Calculated properties

InAs–GaAs alloy (47% GaAs) doped with Zn to 10^19.3 cm⁻³ and grown at 500 °C at anion share 0.2 | r2SCAN (remark: in holes, at the solubility limit) | log10 of the doping limit per cm³: 19.55
LaPd (space group Pm-3m), (110) surface | DFT (PBE) | surface energy: 0.70 J/m²
calcite (CaCO3) | HSE06 hybrid DFT | theoretical least direct gap: 7.32 eV
KSrRu4P4 (potassium strontium ruthenium phosphide) (space group No. 65) | r2SCAN meta-GGA | volume: 19.0 Å³ per atom
2H-MoTe2 (space group P63/mmc) | r2SCAN+D4 | net magnetic moment: 0.00 μB per atom
HeY3Zr5C7 (space group No. 47) | r2SCAN meta-GGA | formation energy: -0.60 eV per atom
BiF3 (space group Pnma) | r2SCAN meta-GGA | volume: 13.9 Å³ per atom [experiment: BiF3 (Fm-3m): volume 12.09 Å³/atom (295 K, diffraction)]
Cu (space group Fm-3m) | DFT (PBE) | net magnetic moment: 0.00 μB per atom
SrGeTeO6 (space group No. 149) | r2SCAN meta-GGA | net magnetic moment: 0.00 μB per atom
Ba5Ge3H (space group No. 140) | r2SCAN+rVV10 | density: 5.10 g/cm³ | energy above competing phases: 12 meV/atom | cohesive energy: 3.53 eV/atom | states at Fermi level: 0.64 per eV per atom
Sr3O(CO4) (space group Pnma) | r2SCAN meta-GGA | static permittivity that screens a point charge: 12.4
TmRh3B2 (thulium rhodium boride) (space group No. 191), point defect H_i | r2SCAN meta-GGA (remark: 4f moments left out) | binding energy of one added H atom: -0.42 eV | volume that one added H atom takes up: 3.1 Å³ | change of the cell's net moment with one H atom added: 0.00 μB